Compound  Symmetry  Case  Theory  Remark  Result  experiment
rhombohedral CoPdOS  R3m  biaxially strained by -1% in the (11-20) plane  DFT (PBE)  -  mean Fermi velocity 2.969 10⁵ m/s; energy relative to the unstrained cell 2.702 meV/atom; mean in-plane stress, positive in tension -3.372 GPa  -
monoclinic Pb<sub>3</sub>Sb  Pm  -  DFT (LDA)  -  mean Fermi velocity 8.557 10⁵ m/s  -
WN  F-43m  -  DFT (PBEsol)  doubtful  mean Fermi velocity 4.728 10⁵ m/s  -
hcp rhenium  -  -0.8% uniaxial strain parallel to [1-100]  DFT (PBE)  doubtful  mean Fermi velocity 5.018 10⁵ m/s  -
cubic Sn<sub>3</sub>Na  Pm-3m  +1.2% uniaxial strain parallel to [001]  DFT (PBEsol)  doubtful  mean Fermi velocity 7.049 10⁵ m/s  -
L12 Ni<sub>3</sub>Ge  -  at p = 8 GPa  SCAN  -  mean Fermi velocity 1.718 10⁵ m/s  -
hexagonal SnBiAu<sub>2</sub>  P-6m2  -  rSCAN  doubtful  mean Fermi velocity 8.245 10⁵ m/s  -
HfZrN2  P-6m2  -  vdW-DF-C09  doubtful  mean Fermi velocity 5.814 10⁵ m/s  -
cubic Co<sub>3</sub>Ir  Pm-3m  -  DFT (PBEsol)  doubtful  mean Fermi velocity 2.820 10⁵ m/s; spin polarisation near the Fermi level -27.40 %; largest spin moment on one atom 1.593 μB  -
cubic Cr<sub>3</sub>Ge  Pm-3m  biaxially strained by -1.5% in the (111) plane  DFT (PBE)  -  mean Fermi velocity 2.344 10⁵ m/s; energy relative to the unstrained cell 5.107 meV/atom; mean in-plane stress, positive in tension -4.615 GPa  -
titanium(III) nitride  -  -  revPBE  -  mean Fermi velocity 7.074 10⁵ m/s  -
hexagonal manganese monotelluride  P6<sub>3</sub>/mmc  biaxially strained by +1.2% in the (0001) plane  DFT (PBEsol)  -  mean Fermi velocity 3.260 10⁵ m/s; largest spin moment on one atom 3.621 μB; energy relative to the unstrained cell 0.845 meV/atom; mean in-plane stress, positive in tension 0.833 GPa  MnTe (P63/mmc): ordered moment = 4.62 μB (for Mn, at 2 K, by neutron diffraction, on a single crystal)
Ni2OS  P-6m2  at 10 GPa  DFT (PBEsol)  doubtful  mean Fermi velocity 2.526 10⁵ m/s  -
B2 IrAl  Pm-3m  -  WC  -  mean Fermi velocity 4.325 10⁵ m/s; Drude plasma energy (mean over directions) 4.387 eV; resistivity times mean free path, ρλ (mean over directions) 22.81 10⁻¹⁶ Ω m²  -
Ru2FeSi  Fm-3m  -  DFT (PBE)  -  mean Fermi velocity 3.277 10⁵ m/s; spin polarisation near the Fermi level 52.60 %; largest spin moment on one atom 2.933 μB; Drude plasma energy (mean over directions) 4.360 eV; resistivity times mean free path, ρλ (mean over directions) 10.45 10⁻¹⁶ Ω m²  ordered moment = 3.7 μB (Heusler, L21/B2, for Fe, 4.2 K)
tetragonal IrGa<sub>2</sub>  P4/mmm  -  DFT (LDA)  doubtful  mean Fermi velocity 7.033 10⁵ m/s  -
rhombohedral Cu<sub>2</sub>NiPt  R-3m  -  DFT (LDA)  -  mean Fermi velocity 4.334 10⁵ m/s  -
cubic PbAgCoFe  F-43m  -  DFT (PBE)  -  mean Fermi velocity 2.965 10⁵ m/s; largest spin moment on one atom 2.942 μB  -
cubic Sb<sub>2</sub>CuSn  Fm-3m  -  MS2  -  mean Fermi velocity 9.471 10⁵ m/s  -
CoPtO<sub>2</sub> delafossite  -  at p = 4.5 GPa  DFT (PBEsol)  -  mean Fermi velocity 6.067 10⁵ m/s; Drude plasma energy (mean over directions) 4.625 eV; Drude plasma energy (in the basal plane) 5.662 eV; resistivity times mean free path, ρλ (mean over directions) 19.32 10⁻¹⁶ Ω m²; resistivity times mean free path, ρλ (in the basal plane) 12.89 10⁻¹⁶ Ω m²  -
cubic Pd<sub>3</sub>Gd  Pm-3m  biaxially strained by +1.6% in the (110) plane  DFT (r2SCAN)  -  mean Fermi velocity 5.830 10⁵ m/s; largest spin moment on one atom 6.820 μB  -
L12 Pt3Zn  Pm-3m  +3% uniaxial strain along [001], other dimensions held  AM05  doubtful  mean Fermi velocity 3.913 10⁵ m/s  -
trigonal AlGaNSb  P3m1  -  DFT (PBE)  doubtful  mean Fermi velocity 4.481 10⁵ m/s  -
CuF  P63/mmc  -  WC  -  mean Fermi velocity 1.522 10⁵ m/s  -
orthorhombic PbBa  Cmcm  -  DFT (PBEsol)  doubtful  mean Fermi velocity 3.628 10⁵ m/s  -
rhombohedral InGaNSb  R3m  -  DFT (LDA)  doubtful  mean Fermi velocity 10.16 10⁵ m/s  -
Sb  Pm-3m  -  RPBE+D3  -  mean Fermi velocity 15.96 10⁵ m/s; shear modulus (Hill average) 25.96 GPa; Young's modulus (Hill average) 68.22 GPa; elastic constant C11 153.1 GPa; elastic constant C12 14.97 GPa; elastic constant C44 11.58 GPa  Sb (R-3m): shear modulus = 21 GPa (polycrystal), Young's modulus = 77.9 GPa (298 K)
TaNbN2  P4/mmm  -  DFT (PBE)  -  mean Fermi velocity 8.397 10⁵ m/s  -
ThSi2  I4/mmm  -  r2SCAN+SOC  -  mean Fermi velocity 6.109 10⁵ m/s; energy relative to the I41/amd structure 377.2 meV/atom  -
L12 Au<sub>3</sub>Pd  -  -  DFT (PBEsol)  doubtful  mean Fermi velocity 9.146 10⁵ m/s  -
hexagonal niobium monophosphide  P6<sub>3</sub>/mmc  initialized in the NiAs-type phase  PW91  doubtful  mean Fermi velocity 2.916 10⁵ m/s  -
orthorhombic Ag<sub>3</sub>Au  Cmmm  -  DFT (PBE)  doubtful  mean Fermi velocity 11.44 10⁵ m/s  -